Simulation summary

Formula  Symmetry  System  Theory  Volume [Å³/atom]  measured
Mo1 N2 Ta1  P-6m2  -  DFT (PBE)  10.6  -
Hf2 N4 Nb1 Ti1  I-4m2  -  DFT (PBE)  11.0  -
TaSi  Pm-3m  -  PW91  15.8  -
TaMoC2  P-3m1  -  DFT (PBE)  11.2  -
B20 PtAl  P213  pressurized to 1.5 GPa  PET-OMat-S (machine-learned potential)  14.7  -
calcium subnitride (Ca2N)  R-3m  +1.5% (0001) biaxial strain  PET-OMAD-S (machine-learned potential)  25.5  unstrained Ca2N (R-3m): volume 24.02 Å³/atom (298 K, diffraction)
zinc blende indium monophosphide  F-43m  ε_[001] = -1.5%, uniaxial  CHGNet 0.3.0 (machine-learned potential)  26.4  unstrained InP (F-43m): volume 25.27 Å³/atom (diffraction)
fcc metallic silver  -  -  DFT (PBE)  17.8  volume 17.05 Å³/atom (293 K, diffraction)
rock salt silver monochloride  -  -  DFT-LDA  19.2  volume 21.33 Å³/atom (diffraction)
hcp Cd  P63/mmc  -  r2SCAN meta-GGA  22.0  volume 21.59 Å³/atom (diffraction)
Al3PSb2  Imm2  -  DFT (PBEsol)  26.0  -
AlB2-type magnesium diboride  -  ε_[0001] = +1.6%, uniaxial  DFT (PBE)  9.7  unstrained MgB2 (P6/mmm): volume 9.68 Å³/atom (diffraction)
F1 H1 K2  P4/mmm  -  PBEsol+D3  19.5  -
ordered Cs0.5Na0.5I  P4/mmm  -  DFT (PBEsol)  47.1  -
Al1 N1 Ti2  P63/mmc  pressurized to 15 GPa  PET-OMAD-S (machine-learned potential)  11.8  -
BaGa2H2  P-3m1  -  DFT (PBE)  18.0  volume 17.40 Å³/atom (diffraction)